{"formula": "perovskite TiYO3", "sg": "Pnma", "xc": "r2SCAN+rVV10", "max. atomic moment [μ_B]": 0.64, "spontaneous magnetization [T]": 0.20, "energy gain of the FM state over the most stable alternative spin configuration [meV per magnetic atom]": 10.5, "lab value": "ordered moment 0.753 μB (for Ti, 2 K, neutron powder diffraction), saturation moment per atom 0.16 μB (orthorhombic GdFeO3-type perovskite, single crystal, magnetometry)"}
{"formula": "VMnO4", "sg": "P-1", "xc": "r2SCAN+rVV10", "max. atomic moment [μ_B]": 3.10, "spontaneous magnetization [T]": 0.00, "energy gain of the FM state over the most stable alternative spin configuration [meV per magnetic atom]": -45.3}
{"formula": "MnB2O4", "sg": "C2/c", "xc": "r2SCAN+U", "max. atomic moment [μ_B]": 4.25, "spontaneous magnetization [T]": 0.00, "energy gain of the FM state over the most stable alternative spin configuration [meV per magnetic atom]": -25}
{"formula": "Fe2ThSi2", "sg": "Fmmm", "xc": "r2SCAN", "max. atomic moment [μ_B]": 1.95, "spontaneous magnetization [T]": 0.00, "absolute spin polarisation at the Fermi level [%]": 0.0, "energy gain of the FM state over the most stable alternative spin configuration [meV per magnetic atom]": -90}
{"formula": "TaCo4P2", "sg": "P42/mnm", "xc": "r2SCAN", "max. atomic moment [μ_B]": 1.18, "spontaneous magnetization [T]": 0.66, "absolute spin polarisation at the Fermi level [%]": 58, "energy gain of the FM state over the most stable alternative spin configuration [meV per magnetic atom]": 11}
{"formula": "Cr5ZnS8", "sg": "I-4m2", "xc": "r2SCAN", "max. atomic moment [μ_B]": 3.22, "spontaneous magnetization [T]": 0.74, "energy gain of the FM state over the most stable alternative spin configuration [meV per magnetic atom]": 7}
{"formula": "LiUI6", "sg": "C2", "xc": "r2SCAN+rVV10", "max. atomic moment [μ_B]": 1.43, "spontaneous magnetization [T]": 0.00, "energy gain of the FM state over the most stable alternative spin configuration [meV per magnetic atom]": -3}
{"formula": "VAcO3", "sg": "Pm-3m", "xc": "r2SCAN+U", "remark": "the magnetic order is undecided", "max. atomic moment [μ_B]": 1.46, "spontaneous magnetization [T]": 0.00}